K4IF3 (Pm-3m) was studied in DFT (PBE), where its bulk elastic modulus equals 17 GPa.
Within revTPSS, Hg4TeSe3 (P-43m) is found to have a theoretical band-gap energy of 0.00 eV.
Within PET-MAD-S 1.6 (machine-learned potential), TiRuAgAl (I-4m2) is found to have an E_f of -0.31 eV atom⁻¹.
Within DFT (PBEsol), half-Heusler TiNiSi is found to have an elastic stiffness constant C44 of 108.7 GPa, a Poisson's ratio (Hill) of 0.255, a polycrystalline longitudinal elastic wave velocity v_l of 7.553 km s⁻¹, a shear sound speed (polycrystalline) of 4.335 km s⁻¹ and an elastic Debye temperature θ_D of 594.9 K.
niobium diarsenide (C2/m) was studied in rSCAN, where its theoretical band-gap energy equals 0.00 eV. Measurements on it find a band gap of 0 eV (a metal, no gap).
Within PET-OMAD-S (machine-learned potential), delafossite ScCuO2 (R-3m) is found to have an elastic stiffness constant C44 of 7.50 GPa, a Poisson's ratio (Hill) of 0.394, a polycrystalline longitudinal elastic wave velocity v_l of 6.329 km s⁻¹, a shear sound speed (polycrystalline) of 2.645 km s⁻¹ and an elastic Debye temperature θ_D of 383.2 K.
Within PET-OMAD-S (machine-learned potential), K3LiI4 (Pm-3m) is found to have an isotropic shear modulus μ (Hill approximation) of 6.38 GPa, a Hill-averaged Young's modulus of 16.54 GPa, a frequency of the highest optical mode at Γ in the computed cell of 124.4 1/cm, a Poisson's ratio (Hill) of 0.297, a polycrystalline longitudinal elastic wave velocity v_l of 2.580 km s⁻¹ and a shear sound speed (polycrystalline) of 1.387 km s⁻¹.
ZnCu2Ge (Fm-3m) was studied in r2SCAN meta-GGA, where its V/N equals 13.4 Å3/atom.
ScInN2 (P-4m2) was studied in rSCAN, where its theoretical band-gap energy equals 1.64 eV.
TaW2Nb (F-43m) was studied in PET-OMAD-S (machine-learned potential), where its E_f equals -0.05 eV atom⁻¹.
YInN2 (P3m1) was studied in r2SCAN meta-GGA, where its electron effective mass equals 0.14 m_0.
Within DFT (PBEsol), δ-AuSn (at 2 GPa) is found to have a unit cell dimension a of 4.302 Å, a unit cell dimension c of 5.504 Å, a mass density of 11.88 g/cm3, an average nearest-neighbor distance of 2.796 Å, a minimum first-shell distance around Sn of 2.840 Å and a first-shell Sn bond distance (max.) of 2.840 Å. Experiment gives AuSn (NiAs type, P63/mmc) at ambient pressure a = 4.322, c = 5.523 Å (298 K). Experiment gives AuSn (δ, NiAs type, P63/mmc) at ambient pressure a density of 11.74 g/cm³.
TiWRuC (P-6m2) was studied in DFT (PBEsol), where its V/N equals 12.4 Å3/atom.
In4P3As (P-4m2) was studied in DFT (PBE), where its E_f equals -0.25 eV atom⁻¹.
Within DFT (PBEsol), cubic cadmium(II) sulfide (F-43m) (remark: without LO-TO splitting) is found to have a highest optical phonon frequency at Γ of 235 1/cm. Measurements on CdS (F-43m) find a highest zone-centre phonon of 246 cm⁻¹ (film, 4.1 nm, 100 K, in situ resonant Raman).
RbYS2 (R-3m) (biaxially strained by -3% in the (0001) plane) was studied in DFT (PBEsol), where its theoretical band-gap energy equals 1.91 eV. In experiments on RbYS2 (R-3m), the band gap is 4.04 eV (doped, band edge in photoluminescence excitation).